DFT results

According to DFT (PBEsol), ordered Ta0.5Nb0.5Co2Al3 in I4/mmm, tetragonal (+0.5% biaxial strain in the (100) plane) has a density of states within about 0.4 eV of the Fermi energy of 0.526 states/eV per atom, a total energy per atom referenced to zero strain of 0.610 meV/atom and an average in-plane stress (σ_xx + σ_yy)/2 (tensile > 0) of 1.502 GPa. According to DFT (r2SCAN), Ti4C2SbTe in P-6m2, hexagonal (on the lattice of Hf4C2SbTe) has an average nearest-neighbor distance ⟨d_NN⟩ of 2.458 Å and a ⟨d_NN⟩ (Ti site, 3-fold coordination) of 2.263 Å. According to AM05, Mn3VNb2 in P4/mmm, tetragonal has a computed VBM–CBM gap of 0.00 eV. According to DFT (r2SCAN), VTi3 in Cmcm, orthorhombic has a V/N of 16.2 A^3/atom. At the DFT (r2SCAN) level, alpha-B6O (at 2 GPa) shows a cell length a of 5.364 Å, a lattice parameter c of 12.23 Å, a D_calc of 2.642 g/cc, an average nearest-neighbor distance ⟨d_NN⟩ of 1.572 Å, a smallest first-neighbour distance of oxygen of 1.488 Å and a d_max from O to its first coordination shell of 1.488 Å. Experiment gives B6O (B4C type, R-3m) at ambient pressure a density of 2.65 g/cm³ (powder, calculated from cell for B12O2, X-ray density). Experiment gives B6O (rhombohedral, alpha-boron related, R-3m) at ambient pressure a = 5.385, c = 12.32 Å (hexagonal setting, powder X-ray diffraction). According to SevenNet-l3i5 (machine-learned potential), Al2SrGe2O8 in P-3, trigonal has a C44 of 27.32 GPa, a Poisson's ratio (Hill) of 0.313, a longitudinal acoustic velocity (polycrystalline average) of 6.014 km s⁻¹, a v_t (polycrystal) of 3.140 km s⁻¹ and a θ_D^el of 423.1 K. At the MS2 level, ZnNiPdSr in R3m, rhombohedral (remark: doubtful: it includes the strain energy of another functional's geometry) shows a formation enthalpy of -0.24 eV per atom. According to DFT (r2SCAN), ordered Ga0.2Al0.8As0.2Sb0.8 in R3m, rhombohedral (+3% biaxial strain in the (0001) plane) has a lowest optical-branch frequency at the BZ center (negative for an imaginary mode) of 40.18 cm^-1. At the PET-MAD-S 1.6 (machine-learned potential) level, ordered Cd0.75Hg0.25Te in Amm2, orthorhombic shows a formation enthalpy of -0.44 eV per atom. According to SevenNet-0 (machine-learned potential), MgCdZn2O4 in P-42m has a B_0 of 116 GPa. According to PET-MAD-S 1.6 (machine-learned potential), GaLuY2N in P4/mmm, tetragonal has a Hill shear modulus of 61.88 GPa, a Hill Young's modulus E_H of 148.7 GPa, a C11 of 159.8 GPa, a C12 of 38.36 GPa, a C13 of 44.40 GPa and a C33 of 175.0 GPa. According to HSE06+D3, VSeBr in P2_1/m, monoclinic (at 6 GPa) has a largest atomic spin magnetic moment of 2.072 Bohr magnetons. According to DFT (r2SCAN), Gd3AlC in Pm-3m (-1.2% biaxial strain in the (001) plane) has a magnetization M of 4.25 μB/atom. According to hybrid DFT (HSE06), ZnO in P63mc has a computed VBM–CBM gap of 2.41 eV. Experimentally, ZnO (hexagonal, P63mc) has a band gap of 3.3 eV. At the rVV10 level, GeGa2Te4 in R-3m shows a lowest optical-branch frequency at the BZ center (negative for an imaginary mode) of -54.88 cm^-1. At the r2SCAN+rVV10 level, ZrRhNiGa in F-43m shows a density of states within about 0.2 eV of the Fermi energy of 0.716 states/eV per atom and a mean Fermi speed of 3.682 10⁵ m/s.